We ran HSE12s on stannite copper cadmium germanium selenide (uniaxial strain ε = +0.8% along [100]) and found that its calculated energy band gap is 1.16 eV. In experiments on unstrained Cu2CdGeSe4 (α, stannite type, I-42m), the band gap is 1.2 eV.
When 6H-SiC (P63mc) is calculated with LC-ωPBE, the calculated energy band gap is 7.83 eV. Experimentally, it has a band gap of 3.02 eV (6-layer polytype, an indirect gap, less the exciton's binding energy, at 4.2 K, by photoluminescence).
When HfZrPtS6 (P3m1) is calculated with r2SCAN+rVV10, the calculated energy band gap is 0.84 eV.
When MgPb4TeS3Se (Cm) is calculated with DFT-PBEsol, the calculated energy band gap is 0.58 eV.
We ran HISS on Ta5Pt2 (I4/mmm) and found that its calculated energy band gap is 0.00 eV.
We ran SCAN+rVV10 on BaPbCdO2Cl2 (Cm) (cell parameters taken from SrPbCdO2Cl2) and found that its calculated energy band gap is 3.11 eV.
We ran DFT-PBEsol on ZnHg2Cu3 (P-3m1) and found that its calculated energy band gap is 0.00 eV.
When Ta4InGeN2 (P-6m2) is calculated with HISS, the calculated energy band gap is 0.00 eV.
We ran r2SCAN+SOC on MgCd2SeSTe (Cm) ((001)-plane biaxial strain: +1%) and found that its calculated energy band gap is 1.43 eV.
We ran DFT-HSE06 on Ga3Al2PAs4 (R3m) and found that its calculated energy band gap is 1.94 eV.
We ran B3LYP on nickel stannate (R-3) (uniaxial strain ε = -2.25% along [11-20]) and found that its calculated energy band gap is 3.42 eV.
When PdNi2AgSn2 (Cmmm) ((100) biaxial strain, ε_∥ = +2.4%, ε_⊥ = 0) is calculated with DFT-HSE06, the calculated energy band gap is 0.00 eV.
When Li6Br2ICl3 (P1) is calculated with DFT-HSE06, the calculated energy band gap is 5.86 eV.
When Sr5Mg (P-6m2) is calculated with optB86b-vdW, the calculated energy band gap is 0.00 eV.
When Sn5Ge2Si3 (Imm2) ((100)-plane biaxial strain: -0.8%) is calculated with DFT-HSE06, the calculated energy band gap is 0.00 eV.
We ran evGW@r2SCAN on La2ZnPtO6 (R-3) and found that its calculated energy band gap is 4.18 eV.